hybrid DFT (HSE06) predicts that the aluminum ruthenium oxide Al3RuO6 [C2] has a theoretical least direct gap of 2.07 eV and a theoretical band gap with spin-orbit coupling of 1.84 eV.
r2SCAN+rVV10 predicts that Zn2Be8PoTe9 [P1] has a net moment of 0.00 μB/atom.
r2SCAN+rVV10 gives Cu4NiPt4IrTe11I4 [C2/m] an energy of formation of -0.26 eV/atom.
r2SCAN+rVV10 predicts that Na2HfO3 [R-3] has a volume of 12.3 Å³/atom.
DFT (r2SCAN) predicts that LuV18Te23Se10S3 [Pm] has a largest atomic moment of 1.73 μB, a magnetisation of 0.22 T, a size of the spin polarisation at Fermi level of 40 % and a lead of parallel spins over the best other order of 11 meV per magnetic atom.
DFT (r2SCAN) gives Cu2AsSe3 [Fdd2] a volume of 22.2 Å³/atom.
DFT (r2SCAN) predicts that Mn2FeCr5N8 [P4/mmm] has a net moment of 0.00 μB/atom.
Experiment gives Se0.5Te0.5 (alloy, P3121) an optical gap of 0.75 eV (approximate, nominal composition, optical absorption). hybrid DFT (HSE06) gives TeSe [P1] a theoretical least direct gap of 1.09 eV.
band alignment in G0W0 (on r2SCAN's bands) predicts that the (010) surface of rubidium potassium lithium oxide RbKLi2O2 [C2/m] has an ionisation energy by G0W0 at the most stable face of 3.32 eV and an electron affinity by G0W0 of -1.77 eV.
DFT (r2SCAN) predicts that NaY3Sc4Si3Te [P4/nmm] has a density of 3.96 g/cm³, an energy above competing phases of 46 meV/atom, a cohesive energy of 4.60 eV/atom and a states at Fermi level of 0.54 per eV per atom.
DFT (r2SCAN) predicts that the scandium ruthenium silicide Sc3Ru5Si [R-3m] has a volume of 15.9 Å³/atom.
DFT (PBEsol) predicts that Hf3TaWSi3N [P-31m] has a density of 12.44 g/cm³, an energy above competing phases of -22 meV/atom and a states at Fermi level of 0.55 per eV per atom.
r2SCAN+U predicts that Ni16AlSi7O32 [P-43m] has a theoretical band gap of 0.00 eV.
DFT (r2SCAN) predicts that the calcium beryllium thorium fluoride Ca6BeTh6F30 [R-3] has an electronic permittivity by r2SCAN of 3.37.
r2SCANh predicts that intermetallic Fe2VAl [P4/mmm] has a net moment of 0.27 μB/atom.
hybrid DFT (HSE06) predicts that CuHg2InSe4 [Cm] has a theoretical band gap of 0.24 eV.
As measured, Ge (Fd-3m) has a volume of 22.63 Å³/atom (298 K, diffraction). a learned potential, on a structure that the potential relaxed and DFT didn't predicts that Ge [C2/m] has a volume by a learned potential, on a structure that it relaxed and DFT didn't of 22.73 Å³ per atom, a formation energy by a learned potential, on a structure that it relaxed and DFT didn't of 0.113 eV per atom and an energy above rivals by a learned potential, on a structure that it relaxed and DFT didn't of 113 meV per atom.
DFT (r2SCAN) gives the potassium tungsten oxide KWO3 [P6_3/mmc] a net moment of 0.00 μB/atom.
r2SCAN+rVV10 gives Al2(CO3)3 [P6_3/m] a density of 2.28 g/cm³, an energy above competing phases of 9 meV/atom and a cohesive energy of 6.09 eV/atom.
r2SCAN+rVV10 gives the (01-12) surface of potassium indium chloride KIn3Cl4 [R3m] a surface energy of 0.26 J/m2.
DFT (r2SCAN) predicts that Mg14Cd10Zn3Se26 [R3m] has a volume of 26.9 Å³/atom.
DFT (r2SCAN) predicts that L21 ScCo2Ge has a volume of 13.2 Å³/atom.
r2SCAN+rVV10 predicts that LiPN2 [I-42d] has an energy of formation of -1.01 eV/atom.
hybrid DFT (HSE06) predicts that GeW8Se7S8 [P3m1] has a theoretical band gap of 0.05 eV.